Calculated properties

formula & space group & case & experiment & functional & remark & result \\
\hline
B1 Br3 O7 Pb7 & C2/c & - & - & revPBE & it relaxed far from the starting structure & a-axis lattice constant 17.499 angstrom; unit cell dimension b 9.216 angstrom; lattice parameter c 22.792 angstrom; interaxial angle β 99.15 degrees \\
cubic SrTiO3 & Pm-3m & on the r2SCAN+rVV10 structure & refractive index = 2.49 (average index); SrTiO3 (phase not stated): size of the birefringence = 0.0024 (single crystal, fully 18O-substituted, approximate low-temperature maximum, under 1.40 kV/cm along [110], rotating analyzer) & r²SCAN & of the electrons alone, at long wavelengths & optical refractive index 2.37; linear birefringence 0.000 \\
Cu1 Ga3 K2 Se6 & C2/c & - & volume = 26.18 Å³/atom (293 K, diffraction) & B3LYP & - & V/N 28.1 Å³ per atom \\
L12 PdAu3 & Pm-3m & - & - & optB86b-vdW & - & a-axis lattice constant 4.064 angstrom \\
1T-GeI2 & - & - & GeI2 (P-6m2): volume = 32.94 Å³/atom (diffraction) & r2SCAN+D4 & - & V/N 36.2 Å³ per atom \\
Rh & Fm-3m & - & shear modulus = 147 GPa (fcc, 298 K, annealed), Young's modulus = 372 GPa (298 K), Poisson's ratio = 0.27, C11 = 413 GPa (fcc, 300 K), C12 = 194 GPa (single crystal) & r2SCAN0 & - & isotropic shear modulus 187 GPa; E_iso 467 GPa; isotropic Poisson's ratio 0.249; single-crystal elastic constant C11 501 GPa; single-crystal elastic constant C12 215 GPa; single-crystal elastic constant C13 215 GPa \\
Nb2CAs MAX phase & P63/mmc & - & - & BEEF-vdW & without LO-TO splitting & highest phonon wavenumber at q = 0 (without LO–TO splitting) 597 1/cm \\
layered perovskite Sr2RuO4 & - & - & - & revPBE+D3 & - & E_form -2.09 eV atom⁻¹ \\
kagome Fe3Sn2 & - & - & ordered moment = 2.02 μB (rhombohedral, for Fe, 4.2 K) & revPBE+D3 & - & μ_spin(Fe) 2.13 μB \\
Mo1 O5 V1 & P4/n & - & ordered moment = 0.41 μB (for V, 2 K, neutron powder diffraction) & r2SCAN+rVV10 & - & μ_spin(V) 0.62 μB \\
Ba1 Nd2 O5 Zn1 & I4/mcm & structure relaxed with r2SCAN+D4 & - & r²SCAN & - & high-frequency dielectric constant 4.45 \\
CeRu4P12 & Im-3 & - & - & OFR2 & - & total magnetic moment per atom 0.00 μ_B/atom \\